Simulation summary

r2SCAN+U predicts that FeHfNiO5 in Pca21 has a max. atomic moment of 3.85 μB, a volume magnetization μ_0M of 0.17 T and an energy gain of the FM state over the most stable alternative spin configuration of -95 meV per magnetic atom.
r2SCAN meta-GGA predicts that B3Mo5 in I4/mcm has a total magnetic moment per atom of 0.00 Bohr magnetons per atom.
r2SCAN+rVV10 gives W3RhP2 in I-4m2 (no spin) a D_calc of 13.62 g/cc, an atomisation energy per atom of 6.74 eV/atom and a total density of states (TDOS) at E_F of 0.318 per eV per atom.
r2SCAN meta-GGA gives Ni3Ge2 in R-3m a bulk modulus K of 163 GPa.
optB86b-vdW gives AsSeTe in P1 a D_calc of 5.45 g/cc.
DFT (PBEsol) predicts that the (101) surface of Mo7ReSi16 in P4/mmm has a surface formation energy of 2.45 J m⁻².
r2SCAN meta-GGA predicts that Al3As3GaLiSe2 in Imm2 has a modulus of rigidity of 32 GPa and an E of 80 GPa.
DFT (PBEsol) gives the (001) surface of Th4CoPd14In in C2/m a WF of 4.24 eV.
PET-MAD, harmonic, on a structure that the potential relaxed and DFT didn't gives InNO4Sr in Cmcm a frequency of the softest zone-centre optic mode with a machine-learning interatomic potential (negative when imaginary) of -25 cm-1, a highest zone-centre mode wavenumber from an ML force field neglecting LO/TO splitting of 1382 cm-1, a lowest cell-doubling zone-boundary phonon frequency (MLIP, imaginary modes shown as negative) of -24 cm-1, an imaginary soft-mode frequency from an ML potential (most negative value, 0 if none) of -25 cm-1 and a highest phonon frequency from a machine-learned interatomic potential of 1392 cm-1.
r2SCAN meta-GGA gives the (1 0 0) surface plane of AlCo2Mn in Fm-3m a surface formation energy of 2.27 J m⁻².
r2SCAN meta-GGA gives LuMnO3 in Pnma a max. atomic moment of 3.23 μB, a volume magnetization μ_0M of 0.00 T and an energy gain of the FM state over the most stable alternative spin configuration of -5 meV per magnetic atom. In the lab, it shows an ordered moment of 3.37 μB (for Mn, 8 K, neutron powder diffraction).
r2SCAN meta-GGA predicts that AlBMn in C2/m has a max. atomic moment of 0.84 μB, a volume magnetization μ_0M of 0.00 T, a magnitude of the spin polarization at the Fermi level of 0.00 % and an energy gain of the FM state over the most stable alternative spin configuration of -73 meV per magnetic atom.
vdW-DF-cx gives orthorhombic S2Si a D_calc of 2.10 g/cc and an E_compound − E_competing phases of 10 meV atom⁻¹. In experiments on S2Si (Ibam), the density is 2.02 g/cm³ (orthorhombic).
r2SCAN meta-GGA predicts that CrTaTi in C2/c has a V/N of 16.2 Å3/atom.
r2SCAN+U+rVV10 predicts that Mo2OBr2 in C2/m has an E_f of -0.78 eV/atom.
r2SCAN+U gives the (0 1 0) surface plane of Fe4In2NaO12Sb in P21/c an IP of 5.84 eV.
r2SCAN meta-GGA predicts that the (1 0 0) surface plane of MgSc2Se4 spinel (alternative slab cut) (remark: may be polar) has a surface formation energy of 0.71 J m⁻².
r2SCAN+rVV10 gives Ag10Cu8Mg2O15 in I41/a a max. atomic moment of 0.60 μB, a volume magnetization μ_0M of 0.00 T and an energy gain of the FM state over the most stable alternative spin configuration of -34 meV per magnetic atom.
PBEsol+DMFT at 600 K with a fixed double counting predicts that YScTi2Fe6Al2 in Pm (double counting: fixed, bands: pbesol, kelvin: 600) has a magnetic-ion contribution to the states at the poorer edge of the DMFT gap (0 if there is no gap or a wide band sets it) of 0.00 %.
r2SCAN meta-GGA predicts that AlCrFe in P3m1 has a modulus of rigidity of 74 GPa and an E of 167 GPa.
HSEsol predicts that Na3RbS4Ti in P-43m has a calculated band-gap energy of 3.79 eV.
r2SCAN meta-GGA gives CuK4Sb3 in P-1 a total magnetic moment per atom of 0.00 Bohr magnetons per atom.
r2SCAN meta-GGA predicts that Co3F4O2 in P42/mnm has a maximum altermagnetic spin splitting of 0.23 eV, a mean altermagnetic spin-splitting energy ⟨ΔE⟩ of 0.047 eV and an energy gain of the most stable altermagnetic configuration over the lowest non-altermagnetic one of 3.0 meV per magnetic atom.
r2SCAN meta-GGA predicts that Fe6NiSi9Y4 in C2 (remark: the magnetic order is undecided) has a max. atomic moment of 2.28 μB, a volume magnetization μ_0M of 0.00 T and a magnitude of the spin polarization at the Fermi level of 0.00 %.
r2SCAN meta-GGA predicts that the (1 0 1) surface plane of NbTc2 in I4/mmm has a surface formation energy of 2.86 J m⁻².
r2SCAN+rVV10 predicts that Au4NiS3 in Pm has an E_f of -0.13 eV/atom.
r2SCAN meta-GGA predicts that Cr3Ge2SiTi3 in P-62m has a modulus of rigidity of 95 GPa and an E of 228 GPa.
r2SCAN+rVV10 predicts that O5Sn2Sr in Pbam has an E_f of -2.31 eV/atom.
r2SCAN+U gives BeNiScO4 in Pnma a D_calc of 4.36 g/cc.
r2SCAN meta-GGA predicts that Al2BCo2Mn in P63/mmc has a V/N of 11.4 Å3/atom.
r2SCAN+U+rVV10 gives Br5Cs3Mn in I4/mcm a D_calc of 4.10 g/cc and an E_compound − E_competing phases of 13 meV atom⁻¹. When it is measured, the density is 3.95 g/cm³ (Cs3CoCl5 type, X-ray density, X-ray powder diffraction).
r2SCAN meta-GGA gives CaTe5Ti2 in P21/m an E_f of -0.99 eV/atom.